{"formula": "Pd3Au2CuSn2 intermetallic", "sg": "Pmm2", "xc": "rVV10", "average DOS within approximately ±0.2 eV of the Fermi level [states/eV per atom]": 0.374}
{"formula": "NbPt2Se6", "sg": "C2/m", "xc": "PBE+D3(BJ)", "average Se-site bond length (3 nearest neighbors) [Å]": 2.558}
{"formula": "alpha-Mg", "case": "-3.6% biaxial strain in the (11-20) plane", "xc": "MEAM (force field)", "atomic volume [Å3/atom]": 22.3, "expt.": "unstrained Mg (P63/mmc): volume = 23.79 Å³/atom (diffraction)"}
{"formula": "Ni2MnGa intermetallic", "sg": "Fm-3m", "xc": "DFT-PBE", "a-axis lattice constant [Å]": 5.807, "theoretical density [g cm⁻³]": 8.210, "mean NN distance [Å]": 2.514, "expt.": "a = 5.832 Å (L2_1, 298 K, X-ray diffraction), density = 8.13 g/cm³ (single crystal)"}
{"formula": "27R-SiC", "case": "-0.75% uniaxial strain along [1-100]", "xc": "Tersoff (force field)", "atomic volume [Å3/atom]": 10.3, "expt.": "unstrained SiC (27-layer polytype, R3m): volume = 10.34 Å³/atom (diffraction)"}
{"formula": "In5B3N8", "sg": "Cmm2", "xc": "HSE06@PBE", "computed bandgap [eV]": 1.38}
{"formula": "Mn3Co6Ga2Sn intermetallic", "sg": "P-3m1", "case": "on the lattice of Mn3Co6Ga2Ge", "xc": "DFT-PBE", "computed bandgap [eV]": 0.00}
{"formula": "Cu2ZnGeTe4", "sg": "I-42m", "case": "+0.8% biaxial strain in the (001) plane", "xc": "PBE+D3(BJ)", "computed bandgap [eV]": 0.00}
{"formula": "Hf3S4Se2", "sg": "Cm", "xc": "HSE06@PBE", "computed bandgap [eV]": 1.47}
{"formula": "cesium zinc zirconium fluoride (Cs2Zn3ZrF12)", "sg": "R-3m", "case": "+3.6% biaxial strain in the (0001) plane, other dimensions held", "xc": "DFT-r2SCAN", "remark": "doubtful", "average in-plane stress (tensile positive) [GPa]": 3.927}
{"formula": "WNbCN", "sg": "P4/mmm", "xc": "DFT-PBE", "atomic volume [Å3/atom]": 10.6}
{"formula": "tungsten niobium chromium nitride (W2NbCrN4)", "sg": "P3m1", "case": "+2% biaxial strain in the (0001) plane", "xc": "DFT-PBEsol", "atomic volume [Å3/atom]": 9.9}
{"formula": "Ni2CuSn intermetallic", "sg": "R3m", "case": "-1% biaxial strain in the (0001) plane", "xc": "DFT-PBE", "computed bandgap [eV]": 0.00}
{"formula": "gallium aluminum sulfide (GaAlS3)", "sg": "Cc", "case": "-0.75% biaxial strain in the (001) plane", "xc": "DFT-PBEsol", "computed bandgap [eV]": 2.21}
{"formula": "HfCSi", "sg": "Fdd2", "case": "at 1.5 GPa", "xc": "revTPSS", "average DOS within approximately ±0.2 eV of the Fermi level [states/eV per atom]": 0.241}
{"formula": "CuBaSF", "sg": "P4/nmm", "xc": "WC", "remark": "without LO-TO splitting", "highest Γ-point phonon frequency [cm-1]": 311}